Calculated properties

1. MgS2Se2Zn3 (Pm, no. 6), +3.6% shear strain between [001] and [100]: PET-OMat-S (machine-learned potential) energy relative to the unstrained cell 2.075 meV/atom, shear stress 0.806 GPa
2. Ge4VZr (F222, no. 22): DFT (PBEsol) density 7.471 g/cm³, mean distance to the nearest neighbour 2.641 Å, lattice constant a 5.032 Å, lattice constant b 8.617 Å, lattice constant c 8.870 Å, mean distance from the Zr site to its 10 nearest neighbours 2.797 Å
3. MgAg3 (Pm-3m), on the lattice of MgPd3: EAM (force field) shear modulus (Hill average) 52.63 GPa, Young's modulus (Hill average) 142.2 GPa, elastic constant C11 194.8 GPa, elastic constant C12 140.8 GPa, elastic constant C44 82.04 GPa, Poisson's ratio (Hill average) 0.351
4. GaAlBN3 (P3m1), at 4.5 GPa: DFT (PBE) volume 9 Å³ per atom
5. In6S7 (P21/m, no. 11), at 6 GPa: PET-MAD-S 1.6 (machine-learned potential) volume 21 Å³ per atom [lab value: In6S7 (P21/m) at ambient pressure: volume = 22.86 Å³/atom (diffraction)]
6. Si3Ti3V2 (P63/mcm, no. 193), -3% biaxial strain in the (10-10) plane: PET-OMAD-S (machine-learned potential) energy relative to the unstrained cell 25.32 meV/atom, mean in-plane stress, positive in tension -10.12 GPa
7. Ag2CuSn (Pmm2, no. 25), -1% uniaxial strain along [001]: r2SCAN meta-GGA volume 17 Å³ per atom
8. AlInPSb (R3m, no. 160): DFT (PBEsol) density of states within about 0.2 eV of the Fermi level 0.076 states/eV per atom
9. Br2CdO2Zr (P4mm, no. 99), on the lattice of PbZrO2Br2: GLLB-SC mean electron effective mass 0.50 electron masses
10. Ga2PBr (P4/mmm): DFT (PBEsol) volume 19 Å³ per atom
11. ClCrO, 2D sheet: DFT (PBE) ionization potential 5.8 eV
12. Hf2N5Nb3 (R-3m, no. 166), at 5 GPa: DFT (PBEsol) density of states within about 0.2 eV of the Fermi level 0.383 states/eV per atom
13. HgPbS2 (P-4m2, no. 115): DFT (PBE) mean electron effective mass 0.29 electron masses
14. cubic diamond (C): rVV10 Poisson's ratio (Hill average) 0.071, Vickers hardness (empirical estimate) 77.40 GPa, longitudinal speed of sound in a polycrystal 17.89 km/s, transverse speed of sound in a polycrystal 12.16 km/s, elastic Debye temperature 2203 K [lab value: Poisson's ratio = 0.07 (diamond, indenter), Knoop hardness = 8000 kgf/mm² (diamond, natural), longitudinal speed of sound = 18240 m/s, or 18.24 km/s (diamond), transverse speed of sound = 12.3 km/s (diamond, derived from measured elastic constants), Debye temperature = 2230 K (compiled low-temperature limit)]
15. In2Ga2SSe3 (P3m1), +1% biaxial strain in the (0001) plane: r2SCAN+D3(BJ) mean electron effective mass 0.15 electron masses
16. N2NbTa (P-6, no. 174): PET-MAD-S 1.6 (machine-learned potential) volume 12 Å³ per atom
17. As7Co9Ni3V2 (P-6, no. 174): DFT (PBE) formation energy -0.2 eV per atom
18. HfN3TiZr (P3m1, no. 156): r2SCAN meta-GGA (remark: doubtful: it includes the strain energy of another functional's geometry) formation energy -2.0 eV per atom
19. Nb4C3N (Pm-3m): DFT (PBEsol) density 8.048 g/cm³, mean distance to the nearest neighbour 2.216 Å, lattice constant a 4.431 Å, mean distance from the Nb site to its 6 nearest neighbours 2.216 Å
20. BiInSb2Te6 (R3m, no. 160), at 0.5 GPa: PBE+D3(BJ) change in volume -1.255 %
21. NbSe2, 2D sheet, +1.5% biaxial strain in its plane: MACE-MPA-0 (machine-learned potential) (remark: without LO-TO splitting) highest zone-center phonon frequency 287 cm⁻¹
22. Ge2O8SiSn (C2, no. 5): DFT (PBE) formation energy -1.8 eV per atom
23. TiMo4 (R-3m), at 4 GPa: r2SCAN meta-GGA density of states within about 0.2 eV of the Fermi level 0.791 states/eV per atom
24. C4ErSc (Pmmm, no. 47): DFT (PBEsol) net magnetic moment 0.4 μB per atom